First-principles data

compound  space group  case  theory  remark  result  measured
As4Ga3In2Sb  I-4m2  Li_i⁰, supercell size: 30 atoms  DFT-HSE06  -  theoretical largest energy gap near the Fermi level 0.514 eV; theoretical ε(lowest unoccupied) − ε(highest occupied) 0.000 eV  -
fergusonite lutetium tantalate  C2/c  Pd_Lu, substituted fraction x = 1/4  r2SCAN+D3(BJ)-ATM  doubtful  theoretical largest energy gap near the Fermi level 1.964 eV  -
rh-indium(III) oxide  -  Au_In, 3.57% Au doping  DFT-HSE06  -  theoretical largest energy gap near the Fermi level 1.649 eV; theoretical ε(lowest unoccupied) − ε(highest occupied) 1.649 eV; net μ_spin per cell 2 μ_B; highest spin moment of any atom 0.942 μ_B  undoped In2O3 (corundum type, R-3c): band gap = 3.0 eV (approximate)
scandium gallium aluminum nitride (Sc2Ga3Al3N8)  Pm  Al_Ga⁰ (site 1 of 3), supercell size: 32 atoms  DFT-HSE06  -  theoretical largest energy gap near the Fermi level 4.224 eV; theoretical ε(lowest unoccupied) − ε(highest occupied) 4.224 eV  -
Ga2InSe2Te  P1  -  HSE06+D3(BJ)  -  theoretical largest energy gap near the Fermi level 1.177 eV; theoretical ε(lowest unoccupied) − ε(highest occupied) 1.177 eV  -
Sb2SeTe2  P-1  -  HSE06+D3(BJ)  -  theoretical largest energy gap near the Fermi level 0.505 eV; theoretical ε(lowest unoccupied) − ε(highest occupied) 0.505 eV  Sb2SeTe2 (R-3m): band gap = 0.34 eV (296 K, optical transmission)
tellurium (Te)  P3_121  Ca_Te, 11.1% Ca doping  DFT-r2SCAN  -  theoretical largest energy gap near the Fermi level 0.326 eV; theoretical ε(lowest unoccupied) − ε(highest occupied) 0.326 eV  undoped Te (P3121): band gap = 0.32 eV (298 K)
gallium aluminum nitride (Ga5Al2N7)  R3m  In_Ga (site 1 of 5), 5% In doping  DFT-PBEsol  doubtful: the cell isn't fully relaxed  theoretical largest energy gap near the Fermi level 1.957 eV; theoretical ε(lowest unoccupied) − ε(highest occupied) 1.957 eV  -
cesium potassium bromide (CsK2Br3)  P-3m1  S_Br (next to 6 K), substituted fraction x = 1/12  DFT-HSE06  -  theoretical largest energy gap near the Fermi level 2.558 eV; theoretical ε(lowest unoccupied) − ε(highest occupied) 1.994 eV; net μ_spin per cell 1 μ_B  -
ordered In0.75Ga0.25P  Pm  Ge_P (site 3 of 4), substituted fraction x = 1/16  DFT-HSE06  -  theoretical largest energy gap near the Fermi level 0.994 eV; theoretical ε(lowest unoccupied) − ε(highest occupied) 0.000 eV  In0.75Ga0.25P (P63mc): band gap = 1.6 eV (nanostructure, 10 K, photoluminescence assigned to band-to-band emission)
α-PbO  P4/nmm  As substituting for Pb, 1 in 16  r2SCAN+rVV10  -  theoretical largest energy gap near the Fermi level 1.400 eV; theoretical ε(lowest unoccupied) − ε(highest occupied) 0.000 eV  undoped PbO (P4/nmm): band gap = 1.94 eV (300 K, optical absorption)
3R-silver indium oxide  -  Ir_In, substituted fraction x = 1/7  DFT-HSE06  doubtful  theoretical largest energy gap near the Fermi level 0.972 eV  undoped AgInO2 (R-3m): band gap = 2.0 eV
scandium lead zirconium oxide (Sc2PbZrO6)  R3  V_Zr⁰, supercell size: 70 atoms  DFT-HSE06  -  theoretical largest energy gap near the Fermi level 2.209 eV; theoretical ε(lowest unoccupied) − ε(highest occupied) 2.209 eV  -
ordered CdSe0.75Te0.25  Pc  I_Te, substituted fraction x = 1/4  DFT-HSE06  -  theoretical largest energy gap near the Fermi level 1.290 eV; theoretical ε(lowest unoccupied) − ε(highest occupied) 0.000 eV  -
GeN3Sr3  R-3  Sn_Ge, substituted fraction x = 1/6  LMBJ  doubtful  theoretical largest energy gap near the Fermi level 1.653 eV  -
Fr2PtTe2  Immm  neutral Pt vacancy, 35-atom cell  DSH  doubtful  theoretical largest energy gap near the Fermi level 1.333 eV  -